crystal & space group & system & method & remark & result & observed \\
\hline
GdCu$_{4}$In & No. 216 & neutral vacant In site, simulation box of 24 atoms & PBEsol+SOC & doubtful & cell spin magnetic moment 28.65 Bohr magnetons; max. atomic spin moment m$_{s}$ 6.782 Bohr magnetons; maximum absolute site-resolved orbital moment m$_{orb}$ 0.044 Bohr magnetons & - \\
Ag$_{4}$TeO$_{4}$S & No. 198 & P dopant on a S site, sublattice concentration 1/4 & HSE06 & doubtful: the cell isn't fully relaxed & substitution energy E$_{sub}$ -1.42 eV & - \\
CaLaCo$_{4}$P$_{4}$ & No. 123 & - & PBEsol & - & minimum optical phonon frequency ω$_{min}$ at the Γ point (imaginary modes negative) 101.7 cm-1 & - \\
Zr3IrRhAuZn3 & P3 & neutral Rh-on-Zr antisite, 27-atom cell & v2-sregTM & - & D(E) averaged from about 0.4 eV below to about 0.4 eV above E$_{F}$ 0.584 states/eV per atom & - \\
(1 1 0) Nb$_{5}$CrMn$_{4}$ surface & No. 123 & slab thickness = 6.4 Å & r2SCAN & - & surface formation energy 2.23 J m⁻² & - \\
(1 0 0) Y$_{2}$Pt$_{2}$Bi surface & No. 127 & slab thickness = 7.9 Å & r2SCAN+SOC & doubtful & D(E) averaged from about 0.2 eV below to about 0.2 eV above E$_{F}$ 0.398 states/eV per atom & - \\
(0 1 0) Pb$_{3}$SnS$_{4}$ surface & No. 11 & slab thickness = 4.1 Å & r2SCAN+rVV10 & - & calculated E$_{g}$^dir 1.886 eV & - \\
(1 0 0) CaRhSiN surface & No. 129 & slab thickness = 5.8 Å & MACE-MPA-0 (machine-learned potential) & - & surface formation energy 1.32 J m⁻² & - \\
(1 0 0) Ag$_{2}$GeSTe$_{2}$ surface & No. 36 & slab thickness = 19.5 Å & HSE06 & - & mean distance to the closest neighbouring atom 2.478 Å; vertical distance between the film's topmost and bottommost nuclei 17.70 Å; minimum nearest-neighbour distance 2.311 Å & - \\
(0 1 0) SrLaO$_{4}$ surface & No. 8 & slab thickness = 10.1 Å & PBEsol & - & surface formation energy 0.75 J m⁻² & - \\
La$_{10}$Sn$_{3}$Sb$_{3}$ & No. 189 & - & r2SCAN-L & - & D(E) averaged from about 0.4 eV below to about 0.4 eV above E$_{F}$ 1.036 states/eV per atom & - \\
ordered Ta$_{0.75}$Nb$_{0.25}$AsSe & No. 5 & - & PET-OMat-S (machine-learned potential) & doubtful: the cell and its end members may not have kept one structure & enthalpy of mixing ΔH$_{mix}$ from the Immm end members TaAsSe and NbAsSe -0.628 meV atom⁻¹ & - \\
Sc2Cu2In & P4/mbm & (100) surface, 7.1 Å film & LDA & - & calculated band gap 0.00 eV & - \\
ordered Ba$_{2}$Zn$_{0.5}$Hg$_{0.5}$As$_{0.5}$P$_{1.5}$ & No. 1 & - & HSE06 & doubtful: it includes the strain energy of another functional's geometry & enthalpy of mixing ΔH$_{mix}$ from the P1 end members Ba$_{4}$Hg$_{2}$AsP$_{3}$ and Ba$_{4}$Zn$_{2}$AsP$_{3}$ 6.511 meV atom⁻¹ & - \\
Mn & No. 194 & - & PET-MAD-S 1.6 (machine-learned potential) & - & cell volume per atom 10.5 Å³ per atom & Mn (I-43m): volume 12.21 Å³/atom (298 K, diffraction) \\
(10-11) Ir$_{4}$Rh surface & No. 166 & slab thickness = 9.3 Å & r2SCAN & - & D(E) averaged from about 0.2 eV below to about 0.2 eV above E$_{F}$ 1.204 states/eV per atom & - \\
ordered In$_{0.5}$Al$_{0.5}$S & No. 140 & - & r2SCAN & - & formation enthalpy -1.03 eV/atom & - \\
(1 0 0) Na$_{2}$CdGeO$_{4}$ surface & No. 82 & slab thickness = 7.7 Å & PBEsol & - & mean distance to the closest neighbouring atom 1.926 Å; vertical distance between the film's topmost and bottommost nuclei 7.345 Å; minimum nearest-neighbour distance 1.736 Å & - \\
TaNb2W3 & P4/mmm & (110) surface, 9.1 Å film & vdW-DF-cx & - & work function φ 4.80 eV & - \\
GeSi$_{5}$ & No. 187 & Ga dopant on a Si site (site 2 of 5), sublattice concentration 1/40 & DD-r2SCANH & - & calculated HOMO-LUMO gap 0.000 eV & - \\
ordered In$_{0.8}$Ga$_{0.2}$P$_{0.6}$Sb$_{0.4}$ & No. 22 & Bi dopant on a Sb site, sublattice concentration 1/6 & mBEEF & doubtful: it includes the strain energy of another functional's geometry & substitution energy E$_{sub}$ 0.44 eV & - \\
AuAgIn & - & film, in (001) orientation,, roughly 9 Å in thickness, outermost Au sites occupied by Sn & mBEEF & doubtful & D(E) averaged from about 0.2 eV below to about 0.2 eV above E$_{F}$ 0.313 states/eV per atom & - \\
VMo$_{4}$ & No. 166 & - & SevenNet-0 (machine-learned potential) & - & minimum optical phonon frequency ω$_{min}$ at the Γ point (imaginary modes negative) 62.88 cm-1 & - \\
(0 1 0) ordered ZnGa$_{1.5}$Al$_{1.5}$ surface & No. 71 & slab thickness = 9.9 Å & PBEsol & - & work function φ 4.43 eV & - \\
Ta2WMoO11 & R3m & sheet, 1 layer & HISS & - & calculated band gap 5.04 eV & - \\
(1 0 0) Fe$_{2}$Co$_{5}$Si surface & No. 55 & slab thickness = 4.8 Å & PBEsol & - & magnetic moment 1.51 μB per atom & - \\
YB6 & Pm-3m & N substituting for B, 1 in 48 & HSE06 & - & D(E) averaged from about 0.4 eV below to about 0.4 eV above E$_{F}$ 0.121 states/eV per atom & - \\
Ti$_{2}$AlN & No. 160 & Nb dopant on a Ti site (site 2 of 2), sublattice concentration 1/14 & r2SCAN & - & lattice parameter a 2.970 Å; unit-cell parameter c 20.64 Å; mean distance between the dopant and its 3 nearest neighbours 2.167 Å; per-atom volume change ΔV/V$_{0}$ 0.503 % & - \\
MnGaGe & No. 129 & Ti dopant on a Ga site, sublattice concentration 1/8 & PBEsol & - & substitution energy E$_{sub}$ -0.81 eV & - \\
MnGa$_{4}$ & No. 166 & W dopant on a Mn site, sublattice concentration 1/6 & PBEsol & - & lattice parameter a 7.875 Å; unit-cell parameter c 4.822 Å; mean distance between the dopant and its 8 nearest neighbours 2.486 Å; per-atom volume change ΔV/V$_{0}$ 2.837 % & - \\
Ta$_{2}$WSe$_{4}$Te$_{2}$ & No. 156 & neutral vacant Te site (site 2 of 2), simulation box of 36 atoms & rVV10 & doubtful: the cell isn't fully relaxed & D(E) averaged from about 0.4 eV below to about 0.4 eV above E$_{F}$ 0.557 states/eV per atom & - \\
α-FeSi$_{2}$ & - & Ir dopant on a Si site, sublattice concentration 1/16 & optB86b-vdW & doubtful: it includes the strain energy of another functional's geometry & substitution energy E$_{sub}$ 0.55 eV & - \\